Calculated properties

Within evGW0 from r2SCAN, Hf₃GeO₈ (I-42m) is found to have a minimum direct band gap (evGW0) of 7.40 eV.
Within evGW0 from r2SCAN, K₄Ge₂Si₃O₁₂ (R-3c) is found to have a minimum direct band gap (evGW0) of 6.42 eV.
BaCdSiSe₄ (Ama2) was studied in evGW0 from r2SCAN, where its minimum direct band gap (evGW0) equals 3.96 eV.
Within evGW0 from r2SCAN, TiNb₃O₆ (R-3) is found to have a minimum direct band gap (evGW0) of 1.59 eV.
Within evGW0 from r2SCAN, In₂GeS₄ (C2/m) is found to have a minimum direct band gap (evGW0) of 1.89 eV.
Within evGW0 from r2SCAN, HgZn₂S₃ (Cc) is found to have a minimum direct band gap (evGW0) of 2.44 eV.
Within evGW0 from r2SCAN, C2SO4F4 (P21/c) is found to have a minimum direct band gap (evGW0) of 11.98 eV.
monoclinic Ga2S3 (Cc) was studied in evGW0 from r2SCAN, where its minimum direct band gap (evGW0) equals 3.55 eV. Measurements on Ga2S3 (Cc) find a band gap of 3.2 eV.
CaZrGeO₅ (P-1) was studied in evGW0 from r2SCAN, where its minimum direct band gap (evGW0) equals 6.82 eV.
LiSrN (P42/mmc) was studied in evGW0 from r2SCAN, where its minimum direct band gap (evGW0) equals 1.85 eV.
Within evGW0 from r2SCAN, CdI2-type hafnium diselenide is found to have a minimum direct band gap (evGW0) of 2.52 eV. Experimentally, HfSe2 (P-3m1) has a smallest direct gap of 2.02 eV (1T, reflectivity).
Within evGW0 from r2SCAN, ZnIn₂SnSb₄ (I-42m) is found to have a minimum direct band gap (evGW0) of 0.57 eV.
Within evGW0 from r2SCAN, 2H-AgInO2 (P63/mmc) is found to have a minimum direct band gap (evGW0) of 2.88 eV. Measurements on AgInO2 (3-layer polytype, R-3m) find a smallest direct gap of 3.0 eV (powder, diffuse reflectance).
Within evGW0 from r2SCAN, beta-zirconium nitride chloride is found to have a minimum direct band gap (evGW0) of 3.56 eV. Experiment gives it a smallest direct gap of 3.4 eV (at an unstated temperature, by optical absorption).
NbOBr2Cl (C2) was studied in evGW0 from r2SCAN, where its minimum direct band gap (evGW0) equals 4.36 eV.
Sr2GaTaO6 (I4/m) was studied in evGW0 from r2SCAN, where its minimum direct band gap (evGW0) equals 6.63 eV.